Sr2BN2F (Pnma): calculated and measured properties

Volume. Calculations give 16.17 Å³/atom with r²SCAN+rVV10, 16.38 Å³/atom with r2SCAN and 16.42 Å³/atom with HSE06. Experiment gives 16.40 Å³/atom (diffraction).